Experiment gives YVO4 (I41/amd) a band gap of 3.7 eV (phosphor host, Eu activated). According to DD-RSH-CAM with spin-orbit coupling, yttrium orthovanadate (I4_1/amd) (r2SCAN-optimized structure) has a calculated band gap E_g of 6.11 eV. At the r²SCAN0 level, zirconium trichloride (P6_3/mcm) shows a calculated band gap E_g of 2.33 eV. According to r2SCAN meta-GGA, rock-salt terbium nitride (remark: 4f levels left out) has a calculated band gap E_g of 0.36 eV. According to vdW-DF-cx, AsSeI (P2_1/c) has a calculated band gap E_g of 0.97 eV. In experiments on RbPb2Br5 (I4/mcm), the optical gap is 3.47 eV (polarized optical absorption edge). At the B3LYP level, RbPb2Br5 (I4/mcm) (based on the r²SCAN-rVV10 crystal structure) shows a calculated band gap E_g of 4.20 eV. According to r²SCANh, orthorhombic calcium zirconate (Pnma) has a calculated band gap E_g of 5.47 eV. When Pr2O3 (P-3m1) is measured, the band gap is 3.9 eV (single crystal, optical absorption edge). According to DD-RSH-CAM, A-type praseodymium(III) oxide (P-3m1) (r2SCAN-optimized structure) (remark: 4f levels left out) has a calculated band gap E_g of 6.28 eV. According to r²SCANh, manganese germanium diarsenide (I-42d) has a calculated band gap E_g of 1.75 eV. In experiments on Sb2Se3 (Pnma), the band gap is 1.2 eV (orthorhombic). At the B3LYP level, orthorhombic antimony triselenide (Pnma) (based on the r²SCAN-rVV10 crystal structure) shows a calculated band gap E_g of 1.79 eV. As measured, LiBO2 (P21/c) has an optical gap of 7.56 eV (vacuum-UV transmission cutoff). According to revPBE, LiBO2 (P21/c) has a calculated band gap E_g of 5.29 eV. When Pb2NbO2(SeO3)2Cl (monoclinic) is measured, the band gap is 3.67 eV. At the r²SCANh level, Pb2NbO2(SeO3)2Cl (P2_1) shows a calculated band gap E_g of 3.51 eV. In experiments on GdScS3 (Pnma), the band gap is 2.1 eV (optical band gap). At the B3LYP level, GdScS3 (Pnma) (r2SCAN-optimized structure) shows a calculated band gap E_g of 3.19 eV. According to B3LYP, scheelite-type zirconium germanate has a calculated band gap E_g of 5.94 eV. Experiment gives Cu4O3 (paramelaconite, I41/amd) an optical gap of 1.75 eV (298 K, approximate, sputtered film, direct allowed transition assumed, Tauc plot). According to HSE06+D3, Cu4O3 (I41/amd) has a calculated band gap E_g of 2.55 eV. Experimentally, V5O9 (P-1) has a band gap of 0.2 eV. At the r²SCAN+D4 level, Magnéli phase V5O9 (P-1) shows a calculated band gap E_g of 0.00 eV. According to HSEsol, 3R-cuprous aluminate has a calculated band gap E_g of 3.59 eV.